Calculated properties

PW91 gives F(O) (site 2 of 6) in orthorhombic hafnium zirconium titanium oxide (Hf₂ZrTiO₈) (Pmm2) (substituted fraction x = 1/16) a calculated widest gap near the Fermi level of 3.385 eV and a calculated gap between filled and empty levels of 0.335 eV.

GGA-PBEsol gives a (11-20)-oriented surface of rhombohedral magnesium cadmium sulfide (MgCdS₂) (R3m) (d_slab = 8.1 Å) an ionization energy of 6.3 eV.

GGA-PBE gives the (010) surface of RuTeSe (Pmn21) (18.5 Å film) (remark: doubtful: it includes the strain energy of another functional's geometry) a surface energy of 1.0 J/m2.

PET-MAD-S 1.6 (machine-learned potential) gives α-lead fluoride (Pnma) an energy of formation of -2.6 eV/atom. Experimentally, it has a formation enthalpy of -677 kJ/mol, or -2.34 eV/atom (orthorhombic).

GGA-PBEsol predicts that a (10-10)-oriented film of CsY intermetallic (t ≈ 8 Å, outermost Cs atoms replaced with K) has a work function of 2.4 eV.

HSEsol predicts that a (11-20)-oriented trigonal Cd₂SeTe surface (P3m1) (d_slab = 9.1 Å) has a calculated band gap of 2.2 eV.

r2SCAN+SOC predicts that Sc(Ta) in a sheet of tantalum disulfide (at an equibiaxial in-plane strain of +4%, 1 of every 12 replaced) (remark: doubtful: it includes the strain energy of another functional's geometry) has a substitution energy of -1.4 eV.

GGA-PBEsol gives neutral Ge(Si) in tetragonal Si₂CGe (P-4m2) (32-atom supercell, -1% in-plane biaxial strain, (001)-oriented in the ordered crystal's frame) a density of states within about 0.4 eV of the Fermi level of 0.204 states/eV per atom.

GGA-PBE gives a (0001)-oriented surface of hexagonal Fe₃Sn intermetallic (P6₃/mmc) (d_slab = 8.5 Å) a net moment of 1.7 μB/atom.

GGA-PBE predicts that a (010)-oriented surface of orthorhombic scandium aluminum nitride (Sc₃Al₂N₅) (Immm) (d_slab = 8.9 Å) has a mean distance to the nearest neighbour of 2.118 Å, a distance between the film's outermost nuclei of 6.707 Å and a shortest distance between two atoms of 2.048 Å.

GGA-PBE gives a (11-20)-oriented surface of rhombohedral lithium niobium sulfide (LiNbS₃) (R3c) (d_slab = 6.3 Å) an ionization energy of 6.1 eV.

GGA-PBE predicts that the (010) surface of TiVO4 (Pmn21) (11.1 Å film) has a surface energy of 0.4 J/m2.

GGA-PBE gives hexagonal Mn₃Ga (remark: not the ground state; doubtful: the run may have ended in a false, metastable or unconverged electronic or spin state) a net moment of 1.0 μB/atom. As measured, it has a saturation moment per atom of 0.015 μB (Ni3Sn type (D0_19), 0 K, from saturation magnetization).

PBE+D3(BJ) predicts that a sheet of SbBr3 (C2/m) (1 layer) has an ionization energy of 6.7 eV.

B3LYP predicts that neutral V(W) in 2H-tungsten diselenide (P6₃/mmc) (calculated in a cell of 24 atoms) (remark: doubtful: the moment doesn't fit the electron count, so bands are partly filled on this k-mesh) has a calculated gap between filled and empty levels of 0.000 eV, a net spin moment of the cell of 1.5 μB and a largest spin moment on one atom of 0.152 μB.

LDA gives a neutral Zr vacancy in a sheet of ZrS2 (36-atom cell) a height between the outermost atoms of 2.910 Å, a mean outward shift of the defect site's first shell of neighbours of -0.061 Å and a largest shift of a host atom of 0.108 Å.

GGA-PBEsol gives the (11-20) surface of TiMoC2 (R-3m) (9.1 Å film) a work function of 4.2 eV.

LDA predicts that tetragonal NaAgSc₂Te₃Se (P4/mmm) (remark: doubtful: the cell and its end members may not have kept one structure) has an energy of mixing from NaAgSc2Te4 and NaAgSc2Se4 in the P4/mmm structure of 18.59 meV/atom.

GGA-PBEsol predicts that a (111)-oriented cubic diruthenium phosphide surface (Fm-3m) (d_slab = 15.8 Å) has a surface energy of 2.1 J/m2.

PBEsol+D3(BJ) gives a (110)-oriented cubic magnesium telluride surface (Fm-3m) (d_slab = 16.7 Å) an ionization energy of 4.8 eV.

PET-MAD-S 1.6 (machine-learned potential) gives a (11-20)-oriented LiNbO3-type zinc metastannate surface (R3c) (d_slab = 5.4 Å) a surface energy of 1.5 J/m2.

HSE06@PBE gives the (010) surface of Al3NPAs (Imm2) (7.4 Å film) an electron affinity of 3.7 eV.

vdW-DF-C09 predicts that monoclinic Si₆GeC₅ (C2) (remark: doubtful: it includes the strain energy of another functional's geometry) has an energy of mixing from SiGe and SiC in the Imm2 structure of 60.83 meV/atom.

HSE06@PBE predicts that spinel cadmium gallate (Fd-3m) has a calculated widest gap near the Fermi level of 3.256 eV and a calculated gap between filled and empty levels of 3.256 eV. Measurements on it find a band gap of 3.5 eV (powder, diffuse reflectance).

GGA-PBE gives neutral Te(S) in a sheet of MoSTe (calculated in a cell of 36 atoms) a height between the outermost atoms of 3.831 Å, a mean outward shift of the defect site's first shell of neighbours of 0.036 Å and a largest shift of a host atom of 0.141 Å.

r²SCAN predicts that a neutral N vacancy (next to 2 Ga and 4 Sc) in Sc4GaAl3N8 (Pm) (32-atom cell) (remark: doubtful: the moment doesn't fit the electron count, so bands are partly filled on this k-mesh) has a calculated widest gap near the Fermi level of 0.745 eV and a calculated gap between filled and empty levels of 0.000 eV.

LDA predicts that 2H-WS2 (P63/mmc) has a volume of 17 Å³/atom. Measurements on it find a volume of 17.68 Å³/atom (diffraction).

r2SCAN+D4 gives a (110)-oriented surface of tetragonal Au₃CuIn₂ intermetallic (P4mm) (d_slab = 7.5 Å) a density of states within about 0.2 eV of the Fermi level of 0.381 states/eV per atom.

GGA-PBE gives Sn(In) in tetragonal Pt₂CuIn intermetallic (P4/mmm) (x_Sn = 25%) a lattice constant a of 4.074 Å, a lattice constant c of 3.832 Å, a mean distance from the doped site to its 12 nearest neighbours of 2.824 Å and a change in volume per atom of 0.193 %.

optB88-vdW predicts that neutral V(Hf) in monoclinic hafnium trialuminide (C2/m) (calculated in a cell of 32 atoms) has a density of states within about 0.4 eV of the Fermi level of 0.300 states/eV per atom.

GGA-PBE predicts that a (010)-oriented orthorhombic titanium dioxide surface (Pnma) (d_slab = 7.5 Å) has an ionization energy of 7.7 eV. As measured, TiO2 (phase not stated) has an ionisation energy of 7.3 eV.

r²SCAN predicts that a (11-20)-oriented trigonal Ga₂AsSb surface (P3m1) (d_slab = 4.2 Å) has an electron affinity of 3.7 eV.